Relaxed structures from a DFT study of interstitial W in ZnTe (F-43m)

They can include metastable forms and reference structures, such as a clean host or a free molecule. Learned potentials proposed many of the starting structures, and made any amorphous part.

A periodic cell (Te27WZn27, charge +1, net moment 1 μB), relaxed in DD-RSH-CAM:
55
Lattice="9.1221 0 -9.1221 0 9.1221 -9.1221 9.1221 9.1221 0" pbc="T T T"
Zn 12.159 12.173 -18.226
Te 10.636 10.656 -16.73
Te 13.739 13.654 -16.673
Te 16.734 16.742 -16.731
Zn 12.164 9.187 -15.2
Zn 9.135 12.168 -15.209
Te 10.657 7.599 -13.704
Te 7.604 10.654 -13.679
Te 13.686 10.796 -13.686
W 13.682 13.723 -13.684
Te 16.676 13.652 -13.735
Te 13.685 16.75 -13.684
Te 10.682 13.656 -13.634
Zn 9.093 9.082 -12.211
Zn 15.205 9.186 -12.164
Zn 18.231 12.168 -12.158
Zn 6.115 6.134 -12.128
Zn 9.128 15.223 -12.131
Zn 12.005 12.079 -12.007
Te 10.656 4.557 -10.658
Te 13.707 7.6 -10.658
Te 13.634 13.654 -10.683
Te 7.613 7.571 -10.631
Te 10.584 10.515 -10.586
Te 4.562 10.656 -10.64
Te 16.732 10.656 -10.636
Te 7.609 13.671 -10.635
Te 10.634 16.741 -10.635
Zn 6.029 9.08 -9.154
Zn 9.124 0.02 -9.121
Zn 6.089 3.044 -9.134
Zn 9.121 6.029 -9.124
Zn 12.213 9.082 -9.095
Zn 9.125 12.161 -9.125
Zn 6.115 15.221 -9.113
Zn 12.131 15.221 -9.127
Te 7.665 10.51 -7.671
Te 7.587 4.558 -7.588
Te 4.538 7.6 -7.586
Te 10.63 7.569 -7.619
Te 13.679 10.653 -7.605
Te 10.634 13.669 -7.608
Zn 6.248 12.066 -6.242
Zn 6.112 0.028 -6.11
Zn 3.044 3.055 -6.08
Zn 6.074 6.094 -6.073
Zn 12.124 6.14 -6.112
Zn 9.115 15.22 -6.11
Zn 9.154 9.08 -6.037
Te 4.561 4.56 -4.561
Te 10.638 10.654 -4.568
Te 7.587 7.601 -4.542
Zn 3.011 0.028 -3.014
Zn 6.08 3.056 -3.041
Zn 3.05 6.094 -3.047

A periodic cell (Te27WZn27), relaxed in DD-RSH-CAM:
55
Lattice="9.1221 0 -9.1221 0 9.1221 -9.1221 9.1221 9.1221 0" pbc="T T T"
Zn 12.171 12.165 -18.222
Zn 15.221 15.209 -18.226
Te 10.642 10.645 -16.723
Te 13.703 13.685 -16.7
Te 16.731 16.735 -16.73
Zn 12.162 9.148 -15.203
Zn 9.148 12.168 -15.192
Zn 18.225 15.206 -15.217
Zn 15.207 18.233 -15.207
Te 10.644 7.592 -13.696
Te 7.599 10.642 -13.687
Te 13.686 10.672 -13.681
Te 10.67 13.691 -13.665
W 13.683 13.693 -13.681
Te 16.697 13.683 -13.7
Te 13.68 16.709 -13.684
Zn 12.163 6.088 -12.162
Zn 9.117 9.113 -12.188
Zn 15.208 9.147 -12.16
Zn 18.221 12.161 -12.172
Zn 12.155 18.233 -12.159
Zn 6.112 6.124 -12.131
Zn 12.11 12.116 -12.102
Zn 9.141 15.212 -12.147
Te 10.648 4.543 -10.652
Te 13.669 13.688 -10.662
Te 7.615 7.598 -10.632
Te 13.695 7.593 -10.645
Te 4.557 10.641 -10.648
Te 10.624 10.602 -10.627
Te 16.725 10.643 -10.639
Te 7.605 13.68 -10.642
Te 10.634 16.737 -10.633
Zn 9.123 0.017 -9.118
Zn 9.121 6.049 -9.126
Zn 6.058 9.112 -9.13
Zn 12.187 9.113 -9.118
Zn 9.124 12.172 -9.124
Zn 15.197 12.162 -9.141
Zn 12.146 15.21 -9.137
Te 7.596 4.545 -7.595
Te 4.55 7.594 -7.6
Te 10.627 7.596 -7.622
Te 7.62 10.601 -7.626
Te 13.684 10.64 -7.599
Te 10.639 13.678 -7.604
Zn 3.041 3.046 -6.081
Zn 6.083 6.088 -6.081
Zn 12.13 6.126 -6.12
Zn 9.129 9.112 -6.062
Zn 6.141 12.108 -6.138
Te 4.561 4.559 -4.561
Te 7.601 7.595 -4.551
Te 10.643 10.64 -4.561
Zn 6.084 3.046 -3.039

A periodic cell (Te27WZn27, charge -1, net moment 1 μB), relaxed in DD-RSH-CAM with forces of up to 0.12 eV/Å left:
55
Lattice="9.1221 0 -9.1221 0 9.1221 -9.1221 9.1221 9.1221 0" pbc="T T T"
Zn 15.252 15.249 -18.21
Te 10.724 10.728 -16.687
Te 13.711 13.793 -16.652
Te 16.821 16.724 -16.668
Zn 15.282 12.251 -15.198
Zn 12.178 9.191 -15.103
Te 7.285 10.989 -14.222
Zn 7.561 8.037 -14.111
Te 10.699 7.527 -13.716
Te 13.754 10.719 -13.666
Te 16.714 13.875 -13.665
Te 10.723 13.862 -13.633
Te 13.664 17.102 -13.553
Zn 9.197 9.149 -12.237
W 6.645 9.439 -12.175
Zn 12.177 12.218 -12.167
Zn 9.069 3.165 -12.144
Zn 15.245 9.187 -12.11
Zn 6.196 12.251 -12.067
Zn 15.038 15.302 -12.13
Te 10.72 10.657 -10.684
Te 10.689 4.622 -10.634
Te 13.732 7.667 -10.583
Te 4.486 10.497 -10.618
Te 16.711 10.757 -10.589
Te 13.625 13.722 -10.591
Te 7.712 13.692 -10.479
Te 10.496 16.714 -10.508
Zn 8.018 10.932 -10.44
Te 7.342 7.522 -10.345
Zn 12.243 3.156 -9.088
Zn 9.272 6.182 -9.063
Zn 12.271 9.32 -9.064
Zn 9.096 0.14 -9.031
Zn 5.968 3.06 -9.013
Zn 11.948 15.054 -9.024
Zn 5.856 9.045 -8.758
Te 10.456 13.295 -7.832
Te 7.554 10.707 -7.685
Te 7.611 4.682 -7.648
Te 10.705 7.756 -7.559
Te 4.34 7.438 -7.439
Te 13.849 10.536 -7.428
Zn 9.369 15.038 -6.297
Zn 12.198 12.19 -6.226
Zn 9.271 3.294 -6.125
Zn 9.054 9.235 -6.102
Zn 6.055 6.044 -5.984
Zn 12.271 6.299 -6.01
Te 7.575 7.652 -4.564
Te 10.55 10.773 -4.577
Te 4.53 4.499 -4.492
Zn 3.153 6.133 -3.007
Zn 9.029 6.12 -3
Zn 11.83 9.159 -2.963

A periodic cell (Te27WZn27, charge -2, net moment 2 μB), relaxed in DD-RSH-CAM:
55
Lattice="9.1221 0 -9.1221 0 9.1221 -9.1221 9.1221 9.1221 0" pbc="T T T"
Te 10.776 10.721 -16.683
Te 16.865 16.72 -16.667
Te 13.72 13.816 -16.634
Zn 9.306 12.32 -15.153
Zn 12.238 9.153 -15.136
Zn 7.457 8.304 -14.204
Te 10.705 7.569 -13.729
Te 13.781 10.708 -13.678
Te 16.727 13.842 -13.661
Te 10.76 13.88 -13.635
Te 13.7 16.984 -13.465
Zn 9.142 9.218 -12.327
W 6.617 9.577 -12.162
Zn 12.204 12.217 -12.183
Zn 9.085 3.141 -12.142
Zn 12.23 6.153 -12.139
Zn 15.255 9.173 -12.105
Zn 15.007 15.152 -12.083
Zn 6.169 12.284 -12.018
Te 10.722 10.666 -10.744
Te 10.66 4.645 -10.625
Te 13.704 7.679 -10.592
Te 4.419 10.527 -10.591
Te 16.735 10.727 -10.572
Te 7.343 7.505 -10.473
Zn 8.045 10.99 -10.459
Te 13.631 13.611 -10.505
Te 7.69 13.752 -10.452
Te 10.526 16.681 -10.495
Zn 12.248 3.199 -9.09
Zn 9.185 6.202 -9.087
Zn 15.232 6.184 -9.07
Zn 12.216 9.338 -9.097
Zn 9.151 0.128 -9.024
Zn 11.973 15.028 -8.99
Zn 6.013 2.989 -8.924
Zn 5.883 9.033 -8.885
Te 10.453 13.3 -7.79
Te 7.546 10.677 -7.703
Te 7.664 4.638 -7.616
Te 10.667 7.746 -7.593
Te 4.416 7.424 -7.475
Te 13.796 10.464 -7.421
Zn 12.202 12.166 -6.208
Zn 9.376 15.048 -6.239
Zn 9.042 9.223 -6.107
Zn 6.187 12.237 -6.092
Zn 6.071 5.992 -5.985
Zn 12.271 6.36 -6.02
Te 7.156 2.043 -5.165
Te 7.579 7.629 -4.561
Te 10.561 10.727 -4.564
Te 4.498 4.514 -4.472
Zn 9.047 6.107 -2.993
Zn 11.863 9.117 -2.957

A periodic cell (Te27WZn27, charge -3, net moment 1 μB), relaxed in DD-RSH-CAM:
55
Lattice="9.1221 0 -9.1221 0 9.1221 -9.1221 9.1221 9.1221 0" pbc="T T T"
Zn 9.151 9.271 -18.09
Te 10.824 10.757 -16.701
Te 13.726 13.824 -16.657
Te 16.866 16.693 -16.678
Zn 9.366 12.387 -15.154
Zn 12.206 9.159 -15.119
Zn 7.398 8.363 -14.256
Te 10.689 7.565 -13.707
Te 13.771 10.71 -13.667
Te 16.718 13.826 -13.653
Te 10.816 13.939 -13.633
Te 13.686 16.995 -13.404
Zn 9.088 9.251 -12.379
W 6.577 9.636 -12.234
Zn 12.197 12.225 -12.168
Zn 9.095 3.146 -12.133
Zn 15.257 9.178 -12.095
Zn 6.257 12.205 -12.141
Zn 15.022 15.151 -12.06
Te 10.677 10.686 -10.766
Te 10.669 4.664 -10.628
Te 13.689 7.686 -10.597
Te 16.743 10.728 -10.556
Te 7.273 7.593 -10.487
Te 4.474 10.417 -10.515
Zn 7.947 10.947 -10.464
Te 13.633 13.603 -10.48
Te 7.673 13.747 -10.491
Te 10.503 16.672 -10.439
Zn 9.138 6.275 -9.174
Zn 15.244 6.18 -9.109
Zn 12.176 9.369 -9.128
Zn 11.959 15.003 -8.964
Zn 6.029 2.992 -8.89
Zn 5.827 8.961 -8.755
Te 10.433 13.274 -7.765
Te 7.7 4.678 -7.652
Te 7.528 10.65 -7.676
Te 10.655 7.75 -7.614
Te 4.372 7.345 -7.366
Te 13.771 10.45 -7.439
Zn 12.204 12.156 -6.193
Zn 9.367 15.044 -6.219
Zn 9.06 9.229 -6.092
Zn 6.175 12.235 -6.094
Zn 6.116 5.945 -5.956
Zn 12.321 6.419 -6.04
Te 7.25 2.027 -5.345
Te 4.53 4.475 -4.471
Te 7.593 7.63 -4.545
Te 10.581 10.712 -4.526
Zn 3.133 6.134 -3.047
Zn 9.064 6.107 -2.976
Zn 11.858 9.105 -2.877
Zn 3.2 3.177 -0.055

A periodic cell (Te27WZn27, charge +4), relaxed in DD-RSH-CAM with forces of up to 0.25 eV/Å left:
55
Lattice="9.1221 0 -9.1221 0 9.1221 -9.1221 9.1221 9.1221 0" pbc="T T T"
Zn 12.147 12.179 -18.158
Te 10.694 10.604 -16.675
Te 16.742 16.752 -16.729
Te 13.808 13.669 -16.508
Zn 9.212 12.175 -15.221
Te 16.533 13.646 -13.794
Te 10.616 7.473 -13.672
Te 13.689 10.409 -13.676
W 13.707 14.175 -13.66
Te 13.676 16.692 -13.692
Te 7.677 10.706 -13.624
Te 10.864 13.659 -13.556
Zn 9.168 9.077 -12.239
Zn 9.069 3.068 -12.106
Zn 12.153 11.797 -12.124
Zn 9.147 15.197 -12.071
Zn 6.373 6.073 -11.877
Te 13.574 13.655 -10.832
Te 16.691 10.614 -10.673
Te 10.652 4.531 -10.614
Te 13.693 7.483 -10.604
Te 10.603 10.518 -10.587
Te 4.619 10.707 -10.57
Te 7.635 13.639 -10.615
Te 10.638 16.752 -10.624
Te 7.705 7.692 -10.538
Zn 6.139 3.074 -9.176
Zn 9.13 0.091 -9.115
Zn 9.145 6.016 -9.1
Zn 5.999 9.075 -9.079
Zn 12.269 9.088 -9.149
Zn 9.128 12.127 -9.116
Zn 6.178 15.199 -9.106
Zn 12.077 15.205 -9.117
Te 10.571 7.71 -7.674
Te 13.652 10.718 -7.66
Te 7.634 4.532 -7.59
Te 4.572 7.474 -7.623
Te 7.65 10.52 -7.645
Te 10.624 13.634 -7.617
Zn 6.323 0.324 -6.304
Zn 11.903 6.09 -6.337
Zn 9.121 15.203 -6.165
Zn 3.057 3.087 -6.066
Zn 6.097 6.02 -6.069
Zn 2.992 8.94 -6.127
Zn 6.108 11.799 -6.1
Zn 9.091 9.091 -5.982
Te 4.571 4.542 -4.552
Te 7.646 7.481 -4.552
Te 10.585 10.715 -4.595
Zn 6.086 3.086 -3.038
Zn 3.051 6.02 -3.028
Zn 6.151 8.948 -2.975
Zn 2.82 0.322 -2.801

A periodic cell (Te27WZn27, charge +4, net moment 2 μB), relaxed in DD-RSH-CAM:
55
Lattice="9.1221 0 -9.1221 0 9.1221 -9.1221 9.1221 9.1221 0" pbc="T T T"
Te 10.645 10.606 -16.722
Te 16.741 16.711 -16.722
Te 13.702 13.668 -16.626
Zn 6.135 9.117 -15.231
Zn 9.136 12.115 -15.222
Te 10.67 7.568 -13.671
Te 7.604 10.625 -13.671
Te 13.693 10.726 -13.674
Te 10.741 13.667 -13.664
W 13.694 13.662 -13.673
Te 16.649 13.662 -13.683
Te 13.701 16.601 -13.667
Zn 9.141 9.12 -12.221
Zn 6.09 12.166 -12.155
Zn 3.013 9.117 -12.11
Zn 9.117 15.239 -12.111
Zn 6.254 6.215 -11.994
Zn 12.017 12.016 -11.995
Te 13.69 7.567 -10.653
Te 13.685 13.663 -10.718
Te 10.662 4.522 -10.644
Te 10.579 10.542 -10.557
Te 4.572 10.626 -10.643
Te 16.737 10.606 -10.629
Te 7.603 13.662 -10.643
Te 10.645 16.711 -10.624
Te 7.703 7.662 -10.54
Zn 6.123 2.987 -9.111
Zn 9.135 5.995 -9.11
Zn 3.01 6.114 -9.096
Zn 0.009 9.106 -9.113
Zn 6.018 9.12 -9.104
Zn 12.246 9.118 -9.117
Zn 3.022 12.116 -9.108
Zn 9.133 12.221 -9.111
Zn 6.134 15.238 -9.128
Te 10.568 7.656 -7.679
Te 7.685 10.542 -7.669
Te 7.602 4.522 -7.582
Te 4.573 7.567 -7.572
Te 13.693 10.624 -7.579
Te 10.662 13.661 -7.582
Zn 12.026 6.229 -6.216
Zn 6.25 12.015 -6.228
Zn 3.055 3.042 -6.068
Zn 0.025 6.115 -6.113
Zn 6.084 6.064 -6.062
Zn 3.022 9.114 -6.099
Zn 9.128 9.119 -6.004
Te 4.571 4.522 -4.551
Te 7.594 7.568 -4.556
Te 10.664 10.623 -4.553
Zn 3.059 6.064 -3.04
Zn 6.12 9.109 -3.005
Zn 9.134 12.108 -3

A periodic cell (Te27WZn27, charge -4), relaxed in DD-RSH-CAM:
55
Lattice="9.1221 0 -9.1221 0 9.1221 -9.1221 9.1221 9.1221 0" pbc="T T T"
Zn 9.183 9.265 -18.101
Te 10.861 10.752 -16.719
Te 16.889 16.703 -16.68
Te 13.722 13.848 -16.633
Zn 12.226 9.142 -15.14
Zn 9.387 12.36 -15.129
Zn 7.422 8.457 -14.29
Te 10.697 7.582 -13.701
Te 13.773 10.707 -13.673
Te 16.717 13.807 -13.655
Te 10.857 13.979 -13.656
Te 13.792 17.033 -13.29
Zn 9.082 9.273 -12.367
W 6.597 9.692 -12.264
Zn 6.17 12.206 -12.156
Zn 12.163 12.213 -12.187
Zn 9.108 3.153 -12.129
Zn 15.257 9.175 -12.094
Zn 14.936 15.019 -12.031
Te 10.694 10.673 -10.744
Te 10.662 4.675 -10.604
Te 7.202 7.567 -10.593
Te 13.69 7.692 -10.584
Te 16.752 10.721 -10.552
Te 4.487 10.41 -10.533
Zn 7.952 10.967 -10.497
Te 7.628 13.761 -10.514
Te 13.589 13.491 -10.412
Te 10.506 16.648 -10.449
Zn 9.067 6.329 -9.227
Zn 15.25 6.19 -9.089
Zn 12.171 9.36 -9.096
Zn 11.957 14.986 -8.952
Zn 6.046 2.944 -8.826
Zn 5.84 8.942 -8.81
Te 7.716 4.681 -7.672
Te 7.521 10.632 -7.686
Te 10.414 13.274 -7.75
Te 10.631 7.734 -7.621
Te 4.394 7.331 -7.383
Te 13.766 10.407 -7.39
Zn 12.194 12.142 -6.188
Zn 9.366 15.048 -6.191
Zn 9.057 9.227 -6.101
Zn 6.183 12.228 -6.113
Zn 6.13 5.92 -5.969
Zn 12.405 6.554 -5.987
Te 7.206 2.113 -5.361
Te 4.489 4.514 -4.492
Te 7.591 7.623 -4.548
Te 10.579 10.698 -4.518
Zn 3.114 6.146 -3.03
Zn 9.066 6.078 -2.989
Zn 11.867 9.093 -2.878
Zn 3.256 3.184 -0.081

A periodic cell (Te27WZn27, charge +4, net moment 4 μB), relaxed in DD-RSH-CAM:
55
Lattice="9.1221 0 -9.1221 0 9.1221 -9.1221 9.1221 9.1221 0" pbc="T T T"
Te 10.639 10.61 -16.728
Te 16.742 16.701 -16.722
Te 13.704 13.662 -16.625
Zn 6.136 9.118 -15.232
Zn 9.13 12.119 -15.222
Te 10.667 7.573 -13.673
Te 7.603 10.624 -13.671
Te 13.694 10.716 -13.673
Te 10.742 13.662 -13.664
W 13.694 13.661 -13.673
Te 16.647 13.659 -13.683
Te 13.696 16.607 -13.671
Zn 9.136 9.116 -12.216
Zn 3.011 9.118 -12.11
Zn 9.11 15.235 -12.111
Zn 6.249 6.22 -11.997
Zn 12.014 12.007 -11.991
Te 13.684 13.66 -10.72
Te 10.668 4.532 -10.646
Te 13.693 7.572 -10.648
Te 10.58 10.541 -10.558
Te 4.572 10.624 -10.642
Te 16.744 10.611 -10.622
Te 7.601 13.654 -10.645
Te 10.644 16.702 -10.625
Te 7.7 7.654 -10.543
Zn 6.125 2.995 -9.105
Zn 9.136 5.997 -9.109
Zn 3.01 6.112 -9.09
Zn 0.008 9.103 -9.114
Zn 6.025 9.116 -9.108
Zn 12.241 9.116 -9.113
Zn 3.022 12.119 -9.114
Zn 9.134 12.217 -9.112
Zn 6.135 15.234 -9.135
Te 10.571 7.652 -7.676
Te 7.685 10.541 -7.668
Te 7.599 4.533 -7.577
Te 4.57 7.573 -7.577
Te 13.694 10.624 -7.58
Te 10.664 13.654 -7.58
Zn 12.025 6.226 -6.221
Zn 6.255 12.007 -6.23
Zn 3.061 3.042 -6.062
Zn 0.033 6.112 -6.113
Zn 6.079 6.077 -6.06
Zn 3.016 9.118 -6.105
Zn 9.132 9.116 -6.008
Te 4.571 4.53 -4.551
Te 7.598 7.573 -4.553
Te 10.664 10.624 -4.552
Zn 0.018 2.995 -2.998
Zn 6.083 3.043 -3.039
Zn 3.063 6.076 -3.043
Zn 6.128 9.113 -2.996

A periodic cell (Te27WZn27, charge +2, net moment 4 μB), relaxed in DD-RSH-CAM:
55
Lattice="9.1221 0 -9.1221 0 9.1221 -9.1221 9.1221 9.1221 0" pbc="T T T"
Zn 12.134 12.164 -18.157
Zn 15.268 15.205 -18.176
Te 10.671 10.57 -16.697
Te 16.704 16.777 -16.688
Te 13.718 13.656 -16.561
Zn 9.214 12.164 -15.232
Zn 18.19 15.203 -15.249
Te 10.601 7.496 -13.662
Te 13.689 10.405 -13.678
W 13.695 13.53 -13.672
Te 16.579 13.652 -13.697
Te 13.699 17.02 -13.668
Te 7.679 10.73 -13.649
Te 10.809 13.657 -13.649
Zn 6.07 6.35 -12.172
Zn 9.107 9.085 -12.211
Zn 12.1 11.845 -12.074
Zn 18.178 12.164 -12.108
Zn 9.195 15.205 -12.097
Te 13.67 13.652 -10.784
Te 16.713 10.571 -10.652
Te 10.682 16.777 -10.659
Te 10.638 4.521 -10.617
Te 13.68 7.5 -10.588
Te 7.643 7.605 -10.6
Te 10.586 10.511 -10.565
Te 4.596 10.729 -10.569
Te 7.635 13.689 -10.612
Zn 15.26 12.165 -9.184
Zn 12.119 15.203 -9.172
Zn 9.138 6.034 -9.107
Zn 0.009 9.109 -9.113
Zn 6.03 9.085 -9.137
Zn 12.238 9.087 -9.086
Zn 9.133 12.169 -9.112
Te 7.679 10.511 -7.661
Te 13.672 10.73 -7.654
Te 7.631 4.521 -7.604
Te 4.583 7.497 -7.639
Te 10.629 7.607 -7.618
Te 10.629 13.688 -7.614
Zn 6.152 0.211 -6.127
Zn 3.041 3.084 -6.08
Zn 6.104 6.028 -6.08
Zn 2.994 8.942 -6.126
Zn 6.168 11.844 -6.147
Zn 12.205 6.355 -6.044
Zn 9.16 9.086 -6.011
Te 4.571 4.549 -4.551
Te 7.661 7.499 -4.564
Te 10.588 10.73 -4.573
Zn 2.994 0.211 -2.973
Zn 6.103 3.084 -3.021
Zn 3.04 6.027 -3.021
Zn 6.145 8.947 -2.98

A periodic cell (Te27WZn27, charge -2), relaxed in DD-RSH-CAM:
55
Lattice="9.1221 0 -9.1221 0 9.1221 -9.1221 9.1221 9.1221 0" pbc="T T T"
Te 10.765 10.783 -16.686
Te 13.721 13.802 -16.67
Te 16.844 16.673 -16.679
Zn 12.147 9.19 -15.093
Te 7.379 10.978 -14.423
Zn 7.429 8.177 -14.197
Te 10.677 7.526 -13.701
Te 13.749 10.713 -13.661
Te 16.712 13.832 -13.656
Te 10.783 13.933 -13.624
Te 13.647 17.063 -13.475
Zn 9.12 9.187 -12.325
W 6.591 9.569 -12.232
Zn 6.35 12.192 -12.16
Zn 12.176 12.224 -12.164
Zn 9.088 3.148 -12.133
Zn 15.247 9.185 -12.098
Zn 15.053 15.247 -12.106
Te 10.666 10.67 -10.74
Te 10.683 4.646 -10.637
Te 13.7 7.675 -10.6
Te 16.726 10.743 -10.567
Te 13.625 13.689 -10.553
Te 4.508 10.412 -10.526
Te 7.716 13.722 -10.485
Te 7.277 7.612 -10.412
Zn 7.945 10.919 -10.434
Te 10.487 16.707 -10.433
Zn 9.202 6.268 -9.162
Zn 15.244 6.145 -9.125
Zn 12.215 9.362 -9.117
Zn 9.107 0.162 -8.957
Zn 5.993 3.046 -8.973
Zn 11.945 15.022 -8.984
Zn 5.81 8.971 -8.68
Te 10.457 13.261 -7.785
Te 7.641 4.722 -7.68
Te 7.534 10.666 -7.669
Te 10.684 7.762 -7.598
Te 13.82 10.499 -7.459
Te 4.314 7.37 -7.346
Zn 9.365 15.016 -6.253
Zn 12.225 12.167 -6.198
Zn 9.311 3.38 -6.099
Zn 12.301 6.355 -6.051
Zn 9.072 9.234 -6.087
Zn 6.154 12.237 -6.083
Zn 6.087 5.997 -5.952
Te 4.58 4.444 -4.461
Te 7.589 7.649 -4.548
Te 10.583 10.737 -4.536
Zn 3.163 6.111 -3.046
Zn 9.057 6.138 -2.97
Zn 11.837 9.136 -2.872
Zn 3.172 3.151 -0.033

A periodic cell (Te27WZn27, charge -2, net moment 2 μB), relaxed in DD-RSH-CAM:
55
Lattice="9.1221 0 -9.1221 0 9.1221 -9.1221 9.1221 9.1221 0" pbc="T T T"
Te 10.776 10.742 -16.686
Te 13.717 13.828 -16.659
Te 16.852 16.716 -16.663
Zn 12.218 9.167 -15.128
Zn 9.318 12.325 -15.131
Te 7.188 11.126 -14.28
Zn 7.474 8.196 -14.153
Te 10.703 7.558 -13.733
Te 13.772 10.724 -13.683
Te 16.708 13.86 -13.667
Te 10.775 13.903 -13.641
Te 13.674 17.016 -13.474
Zn 9.159 9.22 -12.319
W 6.631 9.542 -12.159
Zn 12.209 12.242 -12.181
Zn 9.07 3.161 -12.147
Zn 15.25 9.187 -12.112
Zn 14.982 15.199 -12.093
Zn 6.224 12.276 -12.048
Te 10.733 10.67 -10.754
Te 10.657 4.651 -10.631
Te 13.706 7.675 -10.605
Te 4.444 10.529 -10.604
Te 16.73 10.738 -10.573
Te 13.637 13.626 -10.505
Te 7.721 13.735 -10.461
Te 10.515 16.694 -10.473
Te 7.307 7.502 -10.432
Zn 8.048 10.957 -10.438
Zn 12.258 3.196 -9.117
Zn 9.18 6.204 -9.096
Zn 15.248 6.175 -9.102
Zn 12.224 9.343 -9.107
Zn 9.131 0.147 -9.002
Zn 11.96 15.018 -8.992
Zn 6.014 3.003 -8.916
Zn 5.832 9.022 -8.844
Te 10.46 13.275 -7.782
Te 7.519 10.669 -7.702
Te 7.678 4.634 -7.605
Te 10.662 7.759 -7.607
Te 4.388 7.407 -7.445
Te 13.815 10.45 -7.423
Zn 9.376 15.036 -6.262
Zn 12.218 12.141 -6.202
Zn 9.039 9.229 -6.113
Zn 6.173 12.256 -6.099
Zn 6.079 5.985 -5.981
Zn 12.282 6.377 -6.048
Te 7.579 7.634 -4.561
Te 10.547 10.732 -4.563
Te 4.514 4.491 -4.471
Zn 3.118 6.143 -3.039
Zn 9.058 6.124 -2.995
Zn 11.844 9.134 -2.937

A periodic cell (Te27WZn27, charge -1, net moment 3 μB), relaxed in DD-RSH-CAM:
55
Lattice="9.1221 0 -9.1221 0 9.1221 -9.1221 9.1221 9.1221 0" pbc="T T T"
Zn 9.187 9.204 -18.195
Te 10.745 10.684 -16.665
Te 13.724 13.797 -16.603
Te 16.893 16.719 -16.646
Zn 15.278 12.231 -15.138
Zn 7.262 8.553 -14.323
Te 10.77 7.427 -13.844
Te 13.741 10.683 -13.649
Te 10.707 13.834 -13.632
Te 16.768 13.795 -13.63
Te 13.802 16.877 -13.571
Zn 9.139 8.872 -12.497
Zn 12.112 12.15 -12.167
Zn 9.119 3.078 -12.13
Zn 12.227 6.146 -12.094
Zn 15.244 9.162 -12.096
Zn 15.066 15.12 -12.06
W 6.697 9.697 -12.012
Te 10.542 10.497 -10.888
Te 10.652 4.627 -10.616
Te 13.667 7.705 -10.575
Te 16.746 10.692 -10.572
Te 13.611 13.575 -10.553
Te 10.65 16.723 -10.569
Te 4.463 10.624 -10.524
Te 7.403 7.524 -10.445
Te 7.674 13.868 -10.424
Zn 8.043 11.188 -10.27
Zn 12.14 9.379 -9.123
Zn 6.011 2.979 -8.969
Zn 12.179 3.228 -9.008
Zn 9.216 6.17 -9.042
Zn 15.169 6.252 -9.006
Zn 11.998 15.024 -9.019
Zn 5.941 9.076 -8.862
Te 10.466 13.278 -7.861
Te 7.629 4.631 -7.633
Te 10.675 7.739 -7.575
Te 7.563 10.696 -7.613
Te 4.447 7.436 -7.528
Te 13.778 10.481 -7.459
Zn 9.329 14.957 -6.282
Zn 12.195 12.181 -6.233
Zn 9.278 3.203 -6.09
Zn 9.085 9.208 -6.063
Zn 6.071 6.022 -5.995
Zn 12.221 6.287 -6.017
Zn 3.141 9.135 -6.037
Te 7.118 2.143 -5.071
Te 7.577 7.636 -4.555
Te 10.638 10.708 -4.554
Te 4.466 4.558 -4.497
Zn 9.086 6.16 -2.998
Zn 12.066 9.157 -3.004
Zn 6.102 3.324 -2.84

A periodic cell (Te27WZn27, charge -1, net moment 3 μB), relaxed in HSE06:
55
Lattice="9.1221 0 -9.1221 0 9.1221 -9.1221 9.1221 9.1221 0" pbc="T T T"
Zn 9.19 9.2 -18.192
Te 10.741 10.689 -16.667
Te 13.72 13.803 -16.611
Te 16.893 16.724 -16.625
Zn 15.266 12.225 -15.146
Zn 7.255 8.576 -14.313
Te 10.771 7.442 -13.829
Te 13.734 10.678 -13.655
Te 10.712 13.828 -13.628
Te 16.761 13.764 -13.634
Te 13.801 16.859 -13.532
Zn 9.134 8.868 -12.498
Zn 12.117 12.144 -12.167
Zn 9.124 3.079 -12.125
Zn 12.226 6.141 -12.104
Zn 15.241 9.162 -12.102
Zn 15.078 15.106 -12.055
W 6.736 9.714 -12.01
Te 10.542 10.487 -10.899
Te 10.651 4.634 -10.605
Te 13.673 7.691 -10.587
Te 16.752 10.682 -10.575
Te 13.616 13.571 -10.567
Te 10.646 16.722 -10.574
Te 4.467 10.612 -10.522
Te 7.647 13.86 -10.464
Te 7.391 7.514 -10.447
Zn 8.041 11.177 -10.277
Zn 12.132 9.359 -9.141
Zn 6.024 2.991 -8.986
Zn 12.175 3.227 -9.005
Zn 9.206 6.165 -9.034
Zn 15.178 6.253 -9.009
Zn 12.023 15.042 -9.034
Zn 5.938 9.069 -8.873
Te 10.509 13.344 -7.807
Te 7.63 4.628 -7.62
Te 10.668 7.731 -7.572
Te 7.54 10.672 -7.613
Te 4.452 7.451 -7.527
Te 13.742 10.523 -7.505
Zn 9.321 14.978 -6.252
Zn 12.197 12.184 -6.204
Zn 9.287 3.205 -6.087
Zn 9.077 9.201 -6.063
Zn 6.07 6.033 -5.998
Zn 12.219 6.285 -6.013
Zn 3.136 9.135 -6.04
Te 7.129 2.156 -5.078
Te 10.627 10.695 -4.55
Te 4.486 4.561 -4.497
Te 7.577 7.632 -4.55
Zn 9.089 6.161 -3
Zn 12.065 9.162 -2.997
Zn 6.095 3.306 -2.855
